Calculated properties

* Mn2Fe3Ga3 (space group Pmmm), (001) surface: RPBE H adsorption energy (RPBE) 0.07 eV, adsorption energy of CH3 calculated with the RPBE functional 1.11 eV, RPBE ΔΔE_ads (H − CH3) -1.03 eV
* orthorhombic Hg2CdTe2Se (space group Cmc2_1): r2SCAN+rVV10 modulus of elasticity in shear 13 GPa, elastic modulus 35 GPa
* monoclinic LiLuCl4 (space group P2/c): an estimate of Ce³⁺'s light (r2SCAN+U ΔSCF and a learned potential's force constants) estimated Stokes shift for trivalent cerium 0.16 eV, estimated spectral width of each of the two luminescence bands of trivalent cerium at 300 K 154 meV
* LaMn3Cr4O12 (space group Im-3): r2SCAN+U (on a learned potential's structures, which DFT didn't relax again where its forces were small, with any size correction from that potential's own relaxations) (remark: here with no correction for the supercell's size) migration energy for vacancy-mediated O diffusion along the most favorable pathway 1.17 eV
* trigonal Sr2Rh (space group P-3m1): DFT-r2SCAN density 4.04 g/cm^3, ΔE vs. competing phases 132 meV per atom, cohesive energy (E_coh) 3.08 eV atom⁻¹, DOS at the Fermi level 0.54 per eV per atom
* Ca2TaMoO6 (space group P21/c), (112) surface: DFT-r2SCAN specific surface energy 1.5 J/m²
* triclinic SrMg8Hg3S12 (space group P1): r2SCANh theoretical minimum direct energy gap 2.92 eV, theoretical Eg^SOC 2.92 eV, density 3.62 g/cm^3, ΔE vs. competing phases 73 meV per atom
* rhombohedral Ti2WRh9 (space group R3m), isolated Cr impurity: DFT-r2SCAN solution energy of Cr -0.33 eV, dissolution energy of chromium at saturation 0.18 eV, volume change per Cr solute atom -1.5 Å^3
* orthorhombic LiPr2Ir2 (space group Immm), neutral vacancy on the Pr sublattice (V_Pr): DFT-PBEsol (remark: 4f moments left out) vacancy-induced change in total magnetic moment 0.00 Bohr magnetons
* triclinic Hg8Cd7WTe8S8 (space group P1): r2SCAN+rVV10 enthalpy of formation -0.3 eV atom⁻¹
* tetragonal LaRuSi (space group P4/nmm): r2SCAN+rVV10 cell volume per atom 21 A^3/atom; vs observed: volume = 20.92 Å³/atom (diffraction)
* Fe6Ga2N (space group P4/mmm): DFT-r2SCAN cell volume per atom 12 A^3/atom